| crystal | symmetry | case | theory | remark | result | expt. |
|---|---|---|---|---|---|---|
| Ni3HgO4 | Pmmm | - | r2SCAN+U | - | highest magnetic moment on any atom 1.68 μB; μ0M 0.00 T; modulus of the electron spin polarization P(EF) 0.00 %; energetic preference for ferromagnetism over the lowest-lying alternative ordering -67 meV per magnetic atom | - |
| KNiAl2(PO4)3·2H2O | C2/c | - | PBEsol+DMFT at 600 K, paramagnetic | - | largest DMFT instantaneous local moment m_inst along the spin quantisation axis 1.92 μB; largest long-time local moment (z component, paramagnetic DMFT) 1.90 μB; paramagnetic DFT+DMFT gap 6.5 eV | - |
| ZrMgTe3 | C2/m | - | r2SCAN+rVV10 | - | computed Eg (direct) 0.31 eV | - |
| AlCr4 | R-3m | double counting: fixed, bands: pbesol, kelvin: 600 | PBEsol+DMFT at 600 K with a fixed double counting | - | magnetic-ion contribution to the states at the poorer edge of the DMFT gap (0 if there is no gap or a wide band sets it) 0.00 % | - |
| CdMgGe2As2P2 | C2 | - | r2SCAN+rVV10 | - | formation enthalpy -0.3 eV per atom | - |
| B5C2 | C2/c | - | r2SCAN meta-GGA | - | net magnetization 0.0 μ_B/atom | - |
| NiB8 | P-1 | - | r2SCAN meta-GGA | - | formation enthalpy 0.0 eV per atom | - |
| TcCCl7 | C2/m | - | r2SCAN+rVV10 | - | highest magnetic moment on any atom 1.86 μB; μ0M 0.00 T; energetic preference for ferromagnetism over the lowest-lying alternative ordering -6 meV per magnetic atom | - |
| Hf2ON2 | C2/m | - | HSE06 hybrid DFT | - | formation enthalpy -2.1 eV per atom | - |
| CsAsTe | I-4 | - | r2SCAN+rVV10 | - | bulk modulus K 9 GPa | - |
| ScCu5O4 | Pc | - | r2SCAN meta-GGA | - | highest magnetic moment on any atom 0.56 μB; μ0M 0.00 T; modulus of the electron spin polarization P(EF) 0.00 %; energetic preference for ferromagnetism over the lowest-lying alternative ordering -43 meV per magnetic atom | - |
| PtHf2S5 | Pm | - | r2SCAN+rVV10 | - | net magnetization 0.0 μ_B/atom | - |
| Y5C | P-6m2 | - | r2SCAN meta-GGA | - | ρ 4.47 g/cm³; energy relative to competing phases 193 meV/atom; energy of cohesion 4.72 eV per atom; N(EF) 0.44 per eV per atom | - |
| RuInSrO5 | Fmmm | - | r2SCAN meta-GGA | - | ρ 4.93 g/cm³; energy relative to competing phases 224 meV/atom; energy of cohesion 4.80 eV per atom | - |
| AlGaCu2S4 | I-4 | - | r2SCAN meta-GGA | - | mean atomic volume 18 A^3/atom | - |
| Fe5Si3 | I41/amd | - | r2SCAN meta-GGA | - | shear modulus G 155 GPa; Young's modulus 391 GPa | Fe5Si3 (P63/mcm): Young's modulus 225 GPa (polycrystal, 273 K, flexural resonance) |
| Pt5Fe4 | I4/mmm | - | r2SCAN meta-GGA | the magnetic order is undecided | highest magnetic moment on any atom 3.34 μB; μ0M 1.36 T; modulus of the electron spin polarization P(EF) 52 %; energetic preference for ferromagnetism over the lowest-lying alternative ordering 2 meV per magnetic atom | - |
| K2I3Cl | R-3m | - | r2SCAN meta-GGA | - | mean atomic volume 45 A^3/atom | - |
| OsCr2KO6 | P6322 | - | r2SCAN+U | - | formation enthalpy -1.9 eV per atom | - |
| orthorhombic FeNdO3 | - | - | r2SCAN meta-GGA | - | maximal altermagnetic spin-splitting energy 0.07 eV; average altermagnetic (AM) splitting of opposite-spin bands 0.010 eV; energy gain of the most stable altermagnetic configuration over the lowest non-altermagnetic one 39.7 meV per magnetic atom | - |
| AlPt2Mn2 | I4/mmm | - | r2SCAN meta-GGA | - | highest magnetic moment on any atom 4.01 μB; μ0M 0.00 T; modulus of the electron spin polarization P(EF) 0.00 %; energetic preference for ferromagnetism over the lowest-lying alternative ordering -142 meV per magnetic atom | - |
| MoLa3As5 | Pbam | - | r2SCAN+rVV10 | - | computed band gap 0.0 eV | - |
| TiMn2Ba4SbO11 | I41md | - | r2SCAN meta-GGA | - | net magnetization 0.0 μ_B/atom | - |
| ScPt2LiO6 | Cmmm | - | r2SCAN meta-GGA | - | formation enthalpy -1.6 eV per atom | - |